DFT results

* delafossite silver gallate [R-3m]: r2SCAN+rVV10 average volume per atom 11.8 Å^3/atom [expt.: AgGaO2 (Pna21): volume 13.59 Å³/atom (293 K, diffraction)]
* PtLa2Ge [Amm2]: DFT (r2SCAN) average volume per atom 26.5 Å^3/atom
* BiCaO2Cl [R-3m]: r2SCAN+rVV10 average volume per atom 20.7 Å^3/atom
* CdZnGeO4 [I212121]: DFT (r2SCAN) average volume per atom 13.1 Å^3/atom
* Na2CsBO3 [Pmmn]: DFT (r2SCAN) average volume per atom 14.4 Å^3/atom [expt.: volume 14.52 Å³/atom (diffraction)]
* Zn5Cu2Pt13 [P4/mmm]: DFT (r2SCAN) average volume per atom 14.4 Å^3/atom
* BiAuBa [P63/mmc]: r2SCAN+rVV10 average volume per atom 32.2 Å^3/atom [expt.: volume 31.84 Å³/atom (diffraction)]
* Hf4CS [P63/mmc]: DFT (r2SCAN) average volume per atom 17.7 Å^3/atom
* ThEuF6 [P-6m2]: DFT (r2SCAN) average volume per atom 13.7 Å^3/atom
* pyrochlore LHO [Fd-3m]: r2SCAN+rVV10 average volume per atom 14.1 Å^3/atom
* CaNpO4 (calcium neptunate) [C2/m]: DFT (r2SCAN) average volume per atom 12.7 Å^3/atom
* GaIrBa [P4/nmm]: DFT (r2SCAN) average volume per atom 24.8 Å^3/atom
* LiOH (anhydrous lithium hydroxide) [P-3m1]: r2SCAN+rVV10 average volume per atom 8.6 Å^3/atom [expt.: LiOH (P4/nmm): volume 9.08 Å³/atom (diffraction)]
* AcSi2P2N7 [Pmn21]: DFT (r2SCAN) average volume per atom 11.9 Å^3/atom
* Nb2Ti3Ge3 [C2/m]: DFT (r2SCAN) average volume per atom 16.4 Å^3/atom
* Ca2K2Si2O7 [P-31m]: DFT (r2SCAN) average volume per atom 13.4 Å^3/atom
* Nd2O2Se (neodymium oxyselenide) [P-3m1]: DFT (r2SCAN) average volume per atom 19.6 Å^3/atom [expt.: volume 19.12 Å³/atom (diffraction)]
* CuNiY [Imm2]: DFT (r2SCAN) average volume per atom 17.0 Å^3/atom
* Lu3NaO5 [C2/m]: DFT (r2SCAN) average volume per atom 14.2 Å^3/atom
* ScPdGa4 [Cmcm]: DFT (r2SCAN) average volume per atom 17.1 Å^3/atom
* Co2Ni3RuP3 [Amm2]: DFT (r2SCAN) average volume per atom 11.2 Å^3/atom
* KAcRh4As4 [C2/m]: r2SCAN+rVV10 average volume per atom 20.2 Å^3/atom
* LiAsF6 [P42/m]: r2SCAN+rVV10 average volume per atom 12.1 Å^3/atom
* Al4Pt3Ir [R3], no spin: DFT (r2SCAN) average volume per atom 14.4 Å^3/atom